Computed values

We ran r2SCAN, harmonic on TlNbO4 (space group P2/c) and found that its r2SCAN-calculated lowest optical vibrational frequency at Γ (minus sign for imaginary modes) is 84 1/cm, its highest optical phonon frequency at the Gamma point calculated with r2SCAN without LO/TO splitting is 775 1/cm, its lowest wavenumber of the cell-doubling phonons calculated with r2SCAN (negative if imaginary) is 46 1/cm, its frequency of the leading phonon instability in r²SCAN (negative, 0 if no mode is unstable) is 0 1/cm, its r²SCAN maximum phonon frequency ω<sub>max</sub> is 792 1/cm and its ⟨ω<sub>ph</sub>⟩ (r2SCAN) is 333 1/cm. When tetragonal AgAl<sub>5</sub>S<sub>8</sub> (silver aluminum sulfide) (space group P-42m) is calculated with HSE, the calculated band gap E<sub>g</sub> is 2.9 eV. We ran r2SCAN+rVV10 on Ba5Bi2Te2 (space group R3) and found that its incompressibility is 28 GPa. When monoclinic Na<sub>2</sub>Ca<sub>11</sub>Mg<sub>21</sub>Pt<sub>2</sub>O<sub>36</sub> (space group Cm) is calculated with PBE0, the mean atomic volume is 11 A^3/atom. In experiments on Ba3GeO (Pnma), the band gap is 0.58 eV (orthorhombic inverse perovskite, ceramic, 300 K, diffuse reflectance). We ran r2SCANh on inverse perovskite Ba<sub>3</sub>GeO (space group Pnma) and found that its calculated band gap E<sub>g</sub> is 0.8 eV. In experiments on Sr3TeO6 (P-1), the volume is 14.36 Å³/atom (296 K, diffraction). We ran r²SCAN on rhombohedral Sr<sub>3</sub>TeO<sub>6</sub> (space group R-3) and found that its mean atomic volume is 16 A^3/atom. In experiments on Cu2GeS3 (high-temperature, F-43m), the density is 4.45 g/cm³. When orthorhombic Cu<sub>2</sub>GeS<sub>3</sub> (space group Imm2) is calculated with r²SCAN, the D<sub>calc</sub> is 4.47 g cm⁻³, the energy above the lowest-energy combination of other phases is 11 meV per atom and the energy of cohesion is 3.83 eV/atom. When orthorhombic MgV<sub>2</sub>Mo<sub>6</sub>S<sub>16</sub> (magnesium vanadium molybdenum sulfide) (space group Pnnm) is calculated with r²SCAN, the area-averaged γ of the equilibrium crystal shape (ECS) is 0.58 J m⁻², the fractional area of the dominant set of symmetry-equivalent faces on the Wulff polyhedron is 57 % and the flatness of the equilibrium crystal shape is 3.92. We ran r2SCAN+U on orthorhombic LiMn<sub>4</sub>(PO<sub>4</sub>)<sub>3</sub> (space group Pnma) and found that its D<sub>calc</sub> is 3.69 g cm⁻³ and its energy above the lowest-energy combination of other phases is 18 meV per atom. We ran r²SCAN on monoclinic Sc<sub>5</sub>Pt<sub>2</sub>Cu<sub>3</sub>Sn<sub>3</sub>Sb<sub>2</sub> (space group C2) and found that its D<sub>calc</sub> is 7.58 g cm⁻³, its energy of cohesion is 4.74 eV/atom and its density of states at the Fermi level is 0.074 per eV per atom. When tetragonal Y<sub>5</sub>Ru<sub>3</sub> intermetallic (space group P4/mmm) is calculated with r²SCAN, the G-modulus is 32 GPa and the E is 82 GPa. When MgB2C2 (space group Cmce) is calculated with HSE, the calculated E<sub>g</sub> (direct) is 2.00 eV. Measurements on Bi4O7 (P-1) find a band gap of 1.82 eV (powder, UV-vis diffuse reflectance). When triclinic Bi<sub>4</sub>O<sub>7</sub> (bismuth oxide) (space group P-1) is calculated with HSE, the calculated E<sub>g</sub> (direct) is 2.32 eV. When Zn2As2O7 (space group C2/c) is calculated with r²SCAN, the formation energy from the elements is -1.5 eV/atom. When Li8Ba16Sc8AlSi15 (space group P1) is calculated with r²SCAN, the formation energy from the elements is -0.5 eV/atom. We ran band alignment in G0W0 (on r2SCAN's bands) on the monoclinic RaBa(O<sub>2</sub>)<sub>2</sub> (201) surface (space group P2<sub>1</sub>/m) and found that its IP (G0W0, most stable surface) is 5.34 eV and its G0W0 electron affinity is -0.69 eV.